Ca2Ir9B6 (P6/mmm) by r²SCAN => volume 14 Å³/atom
LuCoO3 (Cmcm) by r2SCAN+U => density 9.60 g/cm³, energy above competing phases 70 meV/atom
P₂S₈Sr₃ (P3̄m1, No. 164) by r2SCAN+rVV10 => density 3.17 g/cm³, energy above competing phases 46 meV/atom, cohesive energy 4.27 eV/atom
ZrCl2 (P3m1) by r2SCAN+D4 => volume 22 Å³/atom; vs experiment: ZrCl2 (R3m): volume = 21.33 Å³/atom (diffraction)
NaCl-type BiHo by r2SCAN+rVV10 (remark: 4f moments left out) => net moment 0.0 μB/atom
Al₂AsSbTe₆ (Pm, No. 6) by r2SCAN+D3 => volume 32 Å³/atom
Cu₂HfIn (Fm3̄m, No. 225) by r²SCAN => shear modulus 57 GPa, Young's modulus 149 GPa
Co₇Ni (P3̄m1, No. 164) by r²SCAN => density 9.18 g/cm³, energy above competing phases 18 meV/atom, cohesive energy 4.71 eV/atom, states at Fermi level 0.66 per eV per atom
AsCl₅Mn₄ (C2/m, No. 12), element: Mn by PBEsol+U+V => mean U by linear response 5.46 eV, mean V to the ligands by linear response 0.15 eV, d share of the valence-band top by PBEsol+U+V 25 %
Zr2Ti2SbAs (I4mm) by r²SCAN => density 6.87 g/cm³, energy above competing phases 20 meV/atom, cohesive energy 5.25 eV/atom, states at Fermi level 0.52 per eV per atom
F₄LuNa (P3, No. 143) by r2SCAN0 => volume 11 Å³/atom
O₅V₂ (Cc, No. 9) by r²SCAN => strongest infrared line 728 cm⁻¹, strength of the strongest infrared line 2339 km/mol per formula unit, strength per volume of all the infrared lines 159.79 km/mol per Å³, highest vibration at Γ, without the longitudinal shift 1080 cm⁻¹; vs experiment: O5V2 (layered O5V2 (PDF 41-1426), Pmmn): highest zone-centre phonon = 996 cm⁻¹ (powder, operando Raman spectroscopy)
N₄Ta₃Zr₅ (P4mm, No. 99) by r²SCAN => volume 15 Å³/atom
CsF₃NNb (C2/m, No. 12) by r²SCAN => calculated band gap 2.1 eV
Ta6BP2 (P-62m) by r²SCAN => net moment 0.0 μB/atom
BiCl₆Cs₂K (P4₂/m, No. 84) by r2SCAN+rVV10 => net moment 0.0 μB/atom
LaNb2VO6 (Amm2) by G₀W₀@r2SCAN => calculated excess of the least direct gap over the band gap by G0W0, before the exciton 0.15 eV
ordered CdTe₀.₆Se₀.₄ (R3m, No. 160) by HSE => calculated band gap 1.1 eV; vs experiment: CdTe0.6Se0.4 (alloy): band gap = 1.32 eV (minimum of gap versus composition)
BeO₆P₂ (Ibam, No. 72) by PBE0 => volume 12 Å³/atom; vs experiment: BeO6P2 (P21/c): volume = 11.51 Å³/atom (diffraction)
LuOI (P4/nmm) by HSE => calculated least direct gap 4.72 eV, density 7.06 g/cm³, energy above competing phases 8 meV/atom
Na₃O₄Ru (C2/m, No. 12) by HSE => calculated band gap 2.7 eV
CaEu₂H₆ (P6̄, No. 174) by PBEsol with Hubbard-I f levels => calculated gap in the Hubbard-I limit, where it is zero or a 4f level sets it 1.1 eV
K₂O₃Si (Cmc2₁, No. 36) by GGA-PBE => volume 17 Å³/atom; vs experiment: K2O3Si (P21/c): volume = 16.80 Å³/atom (diffraction)
Ca₂FeO₆W (P1̄, No. 2) by r2SCAN+U => calculated band gap 1.1 eV
Rb2SiAs2 (Ibam) by r²SCAN => volume 32 Å³/atom
CsMnF4 (Pbam) by r²SCAN => energy of formation -3.0 eV/atom
CsNbO₆Te (Ima2, No. 46) by r²SCAN => net moment 0.0 μB/atom
KNb2CTe2 (P-3m1) by r²SCAN => density 6.41 g/cm³, energy above competing phases 229 meV/atom, cohesive energy 4.89 eV/atom, states at Fermi level 0.32 per eV per atom
H₅Na₄Rh (I4, No. 79) by r²SCAN => volume 13 Å³/atom
Cl₂O₄ (Pnma, No. 62) by r2SCAN+D4 => energy of formation 0.2 eV/atom
Mg2PtAg (Fm-3m) by GGA-PBE => volume 17 Å³/atom
Li₄S₄Sn (I4̄2m, No. 121) by r2SCAN+rVV10 => density 2.41 g/cm³, energy above competing phases 89 meV/atom, cohesive energy 3.60 eV/atom; vs experiment: Li4S4Sn (orthorhombic, Pnma): density = 2.6 g/cm³ (100 K, X-ray density)